First-principles data

Experiment gives unstrained Si3N4 (P63/m) a highest zone-centre phonon of 1047 cm⁻¹ (Raman). Calculations on β-Si3N4 (space group P63/m) (+1.5% biaxial strain in the (0001) plane) with r2SCAN (remark: without LO-TO splitting) yield a highest optical phonon frequency at Γ of 1041 1/cm.

Calculations on RhIr2V (space group P4/mmm, tetragonal) (under biaxial strain of +2% in the (110) plane) with PBEsol (remark: without LO-TO splitting) yield a highest optical phonon frequency at Γ of 204 1/cm.

With PET-OMat-S (machine-learned potential), we obtain for TlCsSe (space group C2/m, monoclinic) (remark: without LO-TO splitting) a highest optical phonon frequency at Γ of 116 1/cm.

Calculations on Co2Ni2GeTi (space group P4mm) with MACE-MPA-0 (machine-learned potential) (remark: doubtful: it relaxed to a cell whose proportions differ from the given one's by over 8%; without LO-TO splitting) yield a highest optical phonon frequency at Γ of 269 1/cm.

With PET-OMat-S (machine-learned potential), we obtain for TiCs2F4Cl2 (space group C2/m, monoclinic) (remark: doubtful: it relaxed to a cell whose proportions differ from the given one's by over 8%; without LO-TO splitting) a highest optical phonon frequency at Γ of 566 1/cm.

Calculations on Ag2ScY (space group Fm-3m, cubic) with r2SCAN (remark: without LO-TO splitting) yield a highest optical phonon frequency at Γ of 180 1/cm.

With PBEsol, we obtain for K3Cs5S2Se2 (space group Cm, monoclinic) ([100] axis strained by +2.4%, remaining dimensions unchanged) (remark: without LO-TO splitting) a highest optical phonon frequency at Γ of 169 1/cm.

With PBEsol, we obtain for PbZr3Sr4O12 (space group Im-3m, cubic) (using the Ba4Zr3PbO12 cell parameters) (remark: without LO-TO splitting) a highest optical phonon frequency at Γ of 765 1/cm.

Calculations on hexagonal close-packed titanium ([11-20]–[1-100] shear strain: +4.5%) with r2SCAN (remark: doubtful: differences from other cells or methods may come from unequal k-meshes, smearings or other settings; without LO-TO splitting) yield a highest optical phonon frequency at Γ of 165 1/cm.

With PET-OMat-S (machine-learned potential), we obtain for YCu4Si2 (space group I4/mmm) (remark: without LO-TO splitting) a highest optical phonon frequency at Γ of 390 1/cm.

With r2SCAN, we obtain for Ga2AgPd2 (space group P-3m1, trigonal) (remark: without LO-TO splitting) a highest optical phonon frequency at Γ of 221 1/cm.

Calculations on PtTiS2Se2 (space group P-3m1, trigonal) (pressure: 3 GPa) with rVV10 (remark: without LO-TO splitting) yield a highest optical phonon frequency at Γ of 330 1/cm.